DFT results

* Ca2RuH6 in Fm-3m: r²SCAN+D3(BJ) theoretical electronic band gap 2.86 eV
* selenium dioxide (SeO2) in P2_12_12_1, No. 19: HSE06 theoretical electronic band gap 4.54 eV
* ScGaN2 in Cm, No. 8, uniaxial [010] strain of -2%: DD-r²SCANH theoretical electronic band gap 3.56 eV
* layered perovskite strontium orthotitanate, +1.5% biaxial (110) strain at constant perpendicular cell length: PBEsol+U theoretical electronic band gap 2.39 eV [lab value: unstrained Sr2TiO4 (I4/mmm): band gap 3.5 eV (powder, UV-Vis against BaSO4)]
* TaGe2 in P6222: HSE06 theoretical electronic band gap 0.00 eV [lab value: band gap 0 eV (C40, a metal, no gap)]
* Pb2Sn2SeTe3 in R3m, No. 160, biaxially strained by +0.5% in the (0001) plane: HSE06 (remark: doubtful: the cells may differ in a second way, such as a distortion that only some of them made, so their differences needn't come from the stated change) theoretical electronic band gap 0.59 eV
* SnSi4 in Imm2, No. 44, cell parameters taken from GeSi4: r2SCAN theoretical electronic band gap 0.28 eV
* zinc blende gallium arsenide in F-43m, No. 216, shear strain of +1.5% between the [110] and [001] directions: r²SCANh theoretical electronic band gap 1.49 eV [lab value: unstrained GaAs (cubic, F-43m): band gap 1.4 eV (298 K)]
* MgCdO2 in R-3m, No. 166, biaxially strained by +2.4% in the (0001) plane: HSE06 theoretical electronic band gap 2.70 eV
* HfTaIr2 in Pm, No. 6: LDA theoretical electronic band gap 0.00 eV
* BAl2N3 in Cc, No. 9: HSE06 theoretical electronic band gap 4.19 eV
* YCdInO4 in R3m, No. 160, cell parameters taken from ScCdInO4: HSE06 theoretical electronic band gap 2.70 eV
* Ca4Ga6O13 in I-43m, No. 217: r2SCAN theoretical electronic band gap 3.73 eV
* W4S3Se5 in P3m1, No. 156: rev-vdW-DF2 theoretical electronic band gap 0.52 eV
* Ga2PSb in I-42d, No. 122: r2SCAN theoretical electronic band gap 1.23 eV
* CaAu2P4 in I4/mmm, No. 139: AM05 theoretical electronic band gap 0.00 eV
* SrAlO3 in Pm-3m: revTPSS theoretical electronic band gap 0.00 eV
* HfZrN2O in I4mm, No. 107: WC theoretical electronic band gap 1.67 eV
* SiGeC3 in Cm, No. 8: HSE12 theoretical electronic band gap 1.80 eV
* SbCrO3 in R3c, No. 161: HSE06 (remark: doubtful) theoretical electronic band gap 3.98 eV
* La3Au3SbP2H3 in R3: HSE06 theoretical electronic band gap 0.56 eV
* Lu2Al2GaN5 in R-3m, -2.4% uniaxial strain along [1-100]: r²SCAN+D3(BJ)-ATM theoretical electronic band gap 1.39 eV
* MgHgTe2 in Amm2, No. 38: r²SCAN0 theoretical electronic band gap 2.09 eV
* MoRh2Al in I4/mmm, No. 139: r2SCAN theoretical electronic band gap 0.00 eV